{"formula": "B3P2N", "sg": "Cmc21", "xc": "LDA", "computed electronic band gap [eV]": 1.68}
{"formula": "Sc2InGaO6", "sg": "R3", "case": "Cd_Ga, 1 of 4 replaced", "xc": "LDA", "remark": "doubtful: it includes the strain energy of another functional's geometry", "substitution energy E_sub [eV]": 4.25}
{"formula": "MoAlB MAB phase", "sg": "Cmcm", "case": "neutral V_Al, pure-element reservoirs, 30-atom supercell", "xc": "AM05", "remark": "doubtful: it includes the strain energy of another functional's geometry", "energy of formation [eV]": 1.64}
{"formula": "alpha-zirconium", "case": "(0001) face, 10.3-Å-thick slab", "xc": "PBEsol", "average DOS within approximately ±0.2 eV of the Fermi level [states/eV per atom]": 1.540}
{"formula": "Zr2TaC2N", "sg": "I4/mmm", "xc": "r²SCAN", "average DOS within approximately ±0.4 eV of the Fermi level [states/eV per atom]": 0.274}
{"formula": "cobalt metal (Co)", "sg": "Fm-3m", "case": "(111) face, 10.2-Å-thick slab", "expt.": "Co (Fm-3m): mean surface energy = 1.95 J/m² (solid-vapour, near melting point)", "xc": "optB88-vdW", "remark": "doubtful: it includes the strain energy of another functional's geometry", "surface energy [J m-2]": 2.48}
{"formula": "layered lithium cobaltate", "sg": "R-3m", "expt.": "formation enthalpy = -1.761 eV/atom (powder, 300 K)", "xc": "PBEsol", "formation energy [eV per atom]": -1.58}
{"formula": "HfZr2Se6", "sg": "R-3", "case": "ultrathin sheet, N = 2 layers", "xc": "PBE", "E_vac − E_VBM [eV]": 5.70}